Simulation summary

SnSi5 [I-4m2] | GGA-PBE | lowest optical phonon at the zone centre (negative if imaginary) 85.72 cm⁻¹
CaCd2P2 [P-3m1, trigonal], (0001) in-plane biaxial strain of -1.2% | PBE0@PBE | calculated band gap 2.35 eV; vs measured: unstrained CaCd2P2 (P-3m1): band gap = 1.58 eV (powder, photoluminescence)
3C-CSi | rSCAN | volume 10.3 Å³/atom; vs measured: volume = 10.35 Å³/atom (diffraction)
AlBN2 [R3m], +1.5% biaxial strain in the (0001) plane | DFT-LDA | calculated smallest direct gap 3.770 eV
InLa [Pm-3m, cubic], fixed YIn cell | DFT-LDA | density of states within about 0.2 eV of the Fermi level 0.743 states/eV per atom | mean Fermi velocity 3.245 10⁵ m/s | shear modulus (Hill average) 21.92 GPa | Young's modulus (Hill average) 61.48 GPa | elastic constant C11 109.3 GPa | elastic constant C12 102.5 GPa
C3MoW2 [P-6m2, hexagonal] | GGA-PBE | density of states within about 0.2 eV of the Fermi level 0.179 states/eV per atom
Al2BSb3 [P3m1, trigonal] | DFT-LDA | volume 24.6 Å³/atom
CaCl2 [Fm-3m, cubic] | DFT-LDA (remark: without LO-TO splitting) | highest zone-center phonon frequency 206 cm-1